DFT results

- antiperovskite NSbSr3: DFT-r2SCAN calculated band-gap energy 0.6 eV [experimental value: band gap 1.15 eV (powder, diffuse reflectance)]
- Sr4Ni2O7 (C2/m): DFT-r2SCAN calculated band-gap energy 0.0 eV
- RbLi(NO3)2 (P21): DFT-r2SCAN calculated band-gap energy 3.8 eV
- ordered CuIn0.5Ga0.5S2 (I-42m): DFT-HSE06 calculated band-gap energy 1.4 eV
- Al3Sb3Si4 (P21): r²SCAN+rVV10 calculated band-gap energy 1.0 eV
- HfO8Th3 (Pm-3m): DFT-r2SCAN calculated band-gap energy 3.8 eV
- Nb3S4 (C2/m): r²SCAN+rVV10 calculated band-gap energy 0.0 eV [experimental value: Nb3S4 (P63/m): band gap 0 eV (a metal, no gap)]
- Ag5AlS4 (P212121): r²SCAN+rVV10 calculated band-gap energy 0.4 eV
- Ba2Sr2MnFeWSbO12 (P42): DFT-HSE06 calculated band-gap energy 1.8 eV
- CGaMn3 (Pm-3m): DFT-r2SCAN calculated band-gap energy 0.0 eV
- Ba6Lu6O42PdRb8Te7 (R-3): DFT-HSE06 calculated band-gap energy 1.6 eV
- CuCrSnSe4 (Imma): DFT-HSE06 calculated band-gap energy 0.6 eV [experimental value: CuCrSnSe4 (cubic, Fd-3m): band gap 0.5 eV]